InTe [Fm-3m, No. 225], -3% uniaxial strain along [111], other dimensions held | CHGNet 0.3.0 (machine-learned potential) | energy relative to the unstrained cell: 3.094 meV/atom | uniaxial stress, positive in tension: -1.110 GPa
Ag3TaS3Se [R3m] | PET-OMat-S (machine-learned potential) | lowest optical phonon at the zone centre (negative if imaginary): 42.20 cm⁻¹ | mean lattice thermal conductivity at 300 K: 2.140 W/(m K) | lattice thermal conductivity across the c axis at 300 K: 2.073 W/(m K) | lattice thermal conductivity along the c axis at 300 K: 2.274 W/(m K) | mean lattice thermal conductivity at 300 K with a single isotope of each element: 2.146 W/(m K)
Ba2PbF6 [Immm] | r2SCAN meta-GGA | volume: 18.9 Å³/atom
ZrGa2-type Al2Ti | HSE06 hybrid DFT | volume: 15.7 Å³/atom; vs experimental value: volume = 16.09 Å³/atom (diffraction)
VB2 [R-3m, No. 166], +1.6% uniaxial strain along [0001] | HSE06 hybrid DFT | theoretical band gap: 0.00 eV; vs experimental value: unstrained VB2 (P6/mmm): band gap = 0 eV (a metal, no gap)
La4Te2Se2HF3 [Cm, No. 8] | HSE06 hybrid DFT | formation energy: -2.72 eV/atom
ordered SnS0.4Se0.4Te0.2 [R3m, No. 160] | PBEsol+SOC (remark: doubtful: the gap is so narrow that the bands may be crossed or inverted) | theoretical smallest direct gap: 0.124 eV
SrCdOTe [Cmc21] | HSE06 hybrid DFT | theoretical band gap: 2.08 eV
MnCd2I5Cl [Cm, No. 8], -1.5% uniaxial strain along [100] | r²SCAN+rVV10 | lowest optical phonon at the zone centre (negative if imaginary): 38.29 cm⁻¹
SrSc2In3 [P4/mmm] | r2SCAN meta-GGA | formation energy: -0.52 eV/atom
Sn2Ni2PbO7 [I4/mmm, No. 139], on the lattice of BaNi2Sn2O7 | r2SCAN meta-GGA | largest spin moment on one atom: 1.691 μB
Ag [Fm-3m, No. 225] | MS2 | volume: 16.8 Å³/atom; vs experimental value: volume = 17.05 Å³/atom (293 K, diffraction)
V2CaO6 [C2/m, No. 12] | DFT (PBEsol) | formation energy: -2.68 eV/atom; vs experimental value: formation enthalpy = -2329.3 kJ/mol, or -2.6824 eV/atom (single crystal, 298 K)
GeS2 [I-42d, No. 122], +1.5% biaxial strain in the (001) plane | HSE06 hybrid DFT | strain normal to the (001) plane: -1.508 %
NaLa2TaO6 [R3] | MACE-MPA-0+D3(BJ) (machine-learned potential) | formation energy: -3.29 eV/atom
ZnCuAuHf [F-43m, No. 216] | optB86b-vdW | formation energy: -0.32 eV/atom